With GGA-PBE, we obtain for ordered InP0.25As0.75 [No. 121] a V/N of 28.8 A^3/atom.
Calculations on MgNiO2 [No. 166] (-1.2% biaxial strain parallel to (0001)) with GGA-PBEsol yield an a-axis lattice constant of 2.944 Å, a c lattice constant of 14.31 Å, a calculated density of 5.334 g cm⁻³, an average nearest-neighbor distance ⟨dNN⟩ of 2.075 Å, a min. Ni–1NN distance of 2.080 Å and a largest Ni–ligand distance in the first coordination shell of 2.080 Å.
With DFT-LDA, we obtain for ZnTiO3 [No. 74] a formation energy from the elements of -2.63 eV/atom. Measurements on ZnTiO3 (R-3) find a formation enthalpy of -309.1 kcal/mol, or -2.681 eV/atom (298 K).
Calculations on NbN [No. 109] with rev-vdW-DF2 yield a polycrystalline shear modulus in the Voigt-Reuss-Hill approximation of 232.1 GPa, a Young's modulus E in the Hill approximation of 560.4 GPa, a C11 of 690.1 GPa, a C12 of 148.2 GPa and a C13 of 146.9 GPa. Experimentally, NbN (hexagonal epsilon-NbN, P63/mmc) has a shear modulus of 200.5 GPa (ceramic, 300 K, ultrasonic interferometry). Experimentally, NbN (ε, hexagonal, P63/mmc) has a Young's modulus of 480 GPa.
Calculations on CsKOs4O12 [No. 119] with GGA-PBE (remark: doubtful: it includes the strain energy of another functional's geometry) yield a formation energy from the elements of -1.22 eV/atom.
With DFT-LDA, we obtain for RbAgGeF6 [No. 156] (under uniaxial strain of +0.8% in the [0001] direction) (remark: doubtful: it relaxed to a cell whose proportions differ from the given one's by over 8%) a strain energy Es of 0.083 meV per atom and a uniaxial stress (tension positive) of 0.229 GPa.
With rev-vdW-DF2, we obtain for Cs3RbLi2In2F12 [No. 160] (remark: doubtful: it includes the strain energy of another functional's geometry) a formation energy from the elements of -2.82 eV/atom.
Calculations on ThRu2Ge2 [No. 139] with PET-OMat-S (machine-learned potential) yield a C44 of 67.79 GPa, an isotropic Poisson ratio (VRH) of 0.305, a longitudinal wave speed cL in a polycrystal of 4.872 km s⁻¹, a polycrystalline shear wave velocity of 2.582 km s⁻¹ and a Debye temperature ΘD from the average sound velocity of 324.8 K.
With PET-OMat-S (machine-learned potential), we obtain for CuMnSb [I-4m2] (+2% uniaxial strain along [001]) a strain energy Es of 1.064 meV per atom and a uniaxial stress (tension positive) of 0.884 GPa.
With HSE06@PBE, we obtain for RbInTe2 [No. 140] a calculated Eg^dir of 2.151 eV.
Calculations on Li2MgMn3O8 [No. 166] (-2.4% biaxial strain parallel to (0001)) with GGA-PBEsol yield a magnetization M of 0.64 Bohr magnetons per atom. As measured, Li2MgMn3O8 (P4332) has a net moment of 0.643 μB/atom (roughly, at 1.8 K, by magnetisation measurements, on a polycrystal).
Calculations on a free-standing 2D crystal of MnBi2Se4 with SCAN yield a largest local spin magnetic moment μ_spin of 4.394 μB.
Calculations on NaBiO2 [No. 166] with DFT-LDA yield an energy per atom referenced to the P4mm structure of 126.0 meV per atom.
With GGA-PBEsol, we obtain for PbGeC2 [No. 115] a conduction-band effective mass of 0.07 m_e.
With SevenNet-l3i5 (machine-learned potential), we obtain for MnO2 [P42nm] a V/N of 9.7 A^3/atom. Measurements on MnO2 (P42/mnm) find a volume of 9.24 Å³/atom (diffraction).
Calculations on GaC [No. 194] (lattice parameters set to NbC values) with GGA-PBE yield an average nearest-neighbor distance ⟨dNN⟩ of 2.139 Å and an average Ga-site bond length (5 nearest neighbors) of 2.172 Å.
Calculations on HT-clinoenstatite MgSiO3 (under uniaxial strain of -1% in the [001] direction) with PBEsol0 yield a calculated Eg^dir of 7.096 eV. When unstrained MgSiO3 (enstatite, Pbca) is measured, the band gap is 8.8 eV (300 K, normal-incidence specular reflectance).
Calculations on MnNiTi2O6 [No. 146] with PET-OMat-S (machine-learned potential) yield a V/N of 10.8 A^3/atom.
Calculations on YAlBN3 [No. 156] with GGA-PBEsol yield a minimum optical phonon frequency ω_min at the Γ point (imaginary modes negative) of -193.0 cm-1, a relative permittivity εr (electronic contribution, averaged over directions) of 6.944, an orientationally averaged refractive index in the long-wavelength limit of 2.635 and a birefringence (ne − no) of -0.261.
With GGA-PBE, we obtain for CrTaN2 [P4/mmm] a V/N of 10.1 A^3/atom.
Calculations on MgZnAl4S8 [No. 216] with GGA-PBE yield a calculated band gap of 2.51 eV.
With r²SCAN, we obtain for CuAl [No. 187] a V/N of 13.3 A^3/atom. In experiments on CuAl (C2/m), the volume is 14.03 Å³/atom (diffraction).
Calculations on CdZn4Te5 [I-4m2] (+0.5% biaxial strain in the (001) plane) with DFT-LDA yield a V/N of 29.0 A^3/atom.
With GGA-PBEsol, we obtain for CuAl2-type Zr2Rh (-2.25% biaxial strain parallel to (001)) an electronic DOS in a window of about ±0.2 eV centered on the Fermi energy of 1.256 states/eV per atom, a strain energy Es of 14.82 meV per atom and a mean in-plane normal stress in the tension-positive convention of -5.844 GPa.
With DFT-LDA, we obtain for WCu [No. 67] (lattice parameters set to WAg values) an average nearest-neighbor distance ⟨dNN⟩ of 2.694 Å and an average Cu-site bond length (14 nearest neighbors) of 2.923 Å.
With r²SCAN, we obtain for AlGa5N6 [P3m1] a V/N of 11.5 A^3/atom.
Calculations on NiAs-type PtSn [No. 194] with GGA-PBE (remark: doubtful: it includes the strain energy of another functional's geometry) yield a formation energy from the elements of -0.55 eV/atom. When it is measured, the formation enthalpy is -117 kJ/mol (NiAs type, 298 K).
With GGA-PBE, we obtain for Sr6GaN5 [No. 193] a hole eff. mass (directional harmonic avg.) of 2.337 m_e, a polycrystalline shear modulus in the Voigt-Reuss-Hill approximation of 27.72 GPa, a Young's modulus E in the Hill approximation of 72.10 GPa, a C11 of 113.5 GPa and a C12 of 45.45 GPa.
With GGA-PBE, we obtain for Sr2AlTaO6 [P4/mmm] (+3.6% shear strain between [001] and [100]) a strain energy Es of 5.477 meV per atom and a shear stress component of 3.935 GPa.
With HSE06@PBE, we obtain for InGaO3 [No. 148] (-0.5% biaxial strain parallel to (0001)) a calculated Eg^dir of 3.507 eV. In experiments on unstrained InGaO3 (β-Ga2O3 type, C2/m), the band gap is 3.3 eV (approximate).
Calculations on PdAu [No. 166] (-0.5% biaxial strain parallel to (0001)) with GGA-PBEsol yield an out-of-plane strain ε⊥ for the (0001) orientation of 0.501 %.
With r²SCAN, we obtain for delafossite CuScO2 [R-3m] a V/N of 12.8 A^3/atom. Experiment gives it a volume of 12.75 Å³/atom (diffraction).